crystal; symmetry; system; experiment; method; remark; result
In2IrSr; #63; -; -; r2SCAN meta-GGA; -; "mass per unit volume 8.72 g/cm3; E_hull (compound itself excluded from the hull) -25 meV per atom; cohesion energy 3.95 eV atom⁻¹; DOS at the Fermi level 0.48 per eV per atom"
Ge3Sb4O12; #220; (332) surface; -; r2SCAN meta-GGA; perhaps lowered by a distortion; specific surface energy 0.90 J/m^2
ErCrTeO6; P-31c; temperature: 300, mass of: Er, mass: 88.9; -; Boltzmann equation in r²SCAN+U, with Er's mass set to 88.9; -; "mean relative phonon linewidth at 300 K (BTE, r2SCAN+U, one element's mass changed) 0.83 %; interband tunnelling share of the lattice thermal conductivity at 300 K (Boltzmann equation, r²SCAN+U, modified mass for one element) 2.65 %; four-phonon scattering fraction for heat-carrying phonons at 300 K (BTE, r2SCAN+U, one element's mass changed) 2.5 %; κ-weighted median phonon MFP at 300 K with mass substitution on one element (Boltzmann transport, r2SCAN with Hubbard U) 56.5 nm"
cobalt niobate (CoNb2O6); #136; -; CoNb2O6 (Pbcn): volume = 11.32 Å³/atom (diffraction); r2SCAN meta-GGA; -; volume per atom 11.4 Å^3/atom
GaHg2AgSe4; #8; -; -; HSE06 with spin-orbit coupling where it matters, at 300 K; -; m*_DOS,e (HSE06) 0.10 m_e
MoY2O6; #13; temperature: 300; -; r2SCAN meta-GGA; -; "r2SCAN Boltzmann-transport lattice thermal conductivity κl along the best-conducting direction at 300 K 4.75 W/(m K); lattice contribution to the thermal conductivity at 300 K (directional average, single isotope per element, r2SCAN + BTE) 3.88 W/(m K); fractional four-phonon contribution to the inverse lifetime of heat-carrying phonons at 300 K from Boltzmann transport theory at the r2SCAN level 4.4 %; phonon mean free path at 50% cumulative lattice thermal conductivity at 300 K (BTE, r2SCAN) 25.4 nm; lattice contribution to the thermal conductivity along a at 300 K (Boltzmann transport, r2SCAN functional) 3.23 W/(m K); r2SCAN lattice thermal conductivity κL in the b direction at 300 K from the phonon Boltzmann equation 4.75 W/(m K)"
Ni2DyB2; #15; -; -; r2SCAN meta-GGA; -; "shear modulus G 74 GPa; elastic modulus 194 GPa"
BiMnVO5; P-1; -; -; r²SCAN+U; -; bulk modulus 54 GPa
Pd8Te; #139; -; -; r²SCAN+rVV10; -; ΔEf -0.14 eV atom⁻¹
strontium orthoborate (Sr3(BO3)2); #167; -; -; HSE06 hybrid DFT; -; "theoretical smallest direct gap 6.22 eV; mass per unit volume 4.22 g/cm3; E_hull (compound itself excluded from the hull) -72 meV per atom"
V12AuGa3; Pmmm; -; -; GGA-PBEsol; -; "mass per unit volume 7.91 g/cm3; E_hull (compound itself excluded from the hull) -1 meV per atom; DOS at the Fermi level 1.76 per eV per atom"
AlMn2Si2; #12; -; -; r2SCAN meta-GGA; -; volume per atom 13.1 Å^3/atom
Ga4Ag4Sr3; #71; (211) surface; -; r2SCAN meta-GGA; -; specific surface energy 0.73 J/m^2
DyTaN2; Pnma; -; -; r²SCAN, Reuss's bound at 300 K; -; bulk modulus (Reuss bound) at 300 K calculated with r²SCAN 226.6 GPa
Ag2ZnSiS4; Pc; -; -; r2SCAN meta-GGA; -; ΔEf -0.61 eV atom⁻¹
ordered In0.5Ga0.5N; #122; -; -; Boltzmann equation in r²SCAN; -; "relative coherence contribution to the lattice thermal conductivity at 300 K (BTE, r2SCAN) 0.47 %; ratio of largest to smallest principal lattice thermal conductivity at 300 K from the phonon Boltzmann equation at the r²SCAN level 1.06; r2SCAN BTE phonon thermal conductivity κph in the direction of poorest heat conduction at 300 K 60.64 W/(m K); mean ratio of phonon line width to phonon frequency at 300 K (DFT-BTE, r2SCAN) 0.26 %; orientationally averaged κ_lat at 300 K from r2SCAN 63.0 W/(m K)"